Simulation summary

CsAg5Te3 in P42/mnm by optB88-vdW → length of lattice vector a 14.740 Å, cell parameter along the c axis 4.605 Å; vs experimental value: a = 14.67, c = 4.6 Å
PdPb2 in I4/mcm by r2SCAN, corrected for spin-orbit coupling → ΔHf -0.19 eV/atom
monoclinic CuF2 in P21/c by r2SCAN-L → atomic volume 11.7 Å³ per atom; vs experimental value: volume = 11.45 Å³/atom (diffraction)
CuSe3Br in Pmna by vdW-DF-cx → aggregate shear modulus 14.2 GPa, polycrystalline elastic modulus E 35.8 GPa, ν (polycrystalline) 0.257, second-order elastic constant C11 74.7 GPa, second-order elastic constant C12 11.8 GPa, second-order elastic constant C13 24.8 GPa
cubic Laves phase NbCo2 by AM05 → spin moment of niobium 0.00 Bohr magnetons, spin moment of cobalt 0.00 Bohr magnetons
MnGeP2 chalcopyrite by PBE0 → length of lattice vector a 5.642 Å, cell parameter along the c axis 10.601 Å
aeschynite-type CaTa2O6 by B3LYP → calculated minimum direct band gap 5.33 eV
c-Zr3N4 by optB88-vdW → calculated minimum direct band gap 0.76 eV; vs experimental value: band gap = 1.6 eV (cubic Th3P4 type, direct; spectroscopy combined with theory, soft X-ray spectroscopy)
ICl in P21/c by r2SCAN+D4 → ΔHf -0.24 eV/atom; vs experimental value: formation enthalpy = -35 kJ/mol (monoclinic)
alpha-BaZn2As2 in Pnma by HSEsol → length of lattice vector a 9.935 Å, b lattice parameter 4.211 Å, cell parameter along the c axis 10.785 Å; vs experimental value: a = 10.01, b = 4.246, c = 10.91 Å (diffraction, on the paper's own axes)
CsSCN in Pnma by vdW-DF3-opt2 → second-order elastic constant C33 33.0 GPa, second-order elastic constant C44 2.9 GPa, second-order elastic constant C66 4.0 GPa
HoAu3 in Pmmn by vdW-DF2 → ΔHf -0.80 eV/atom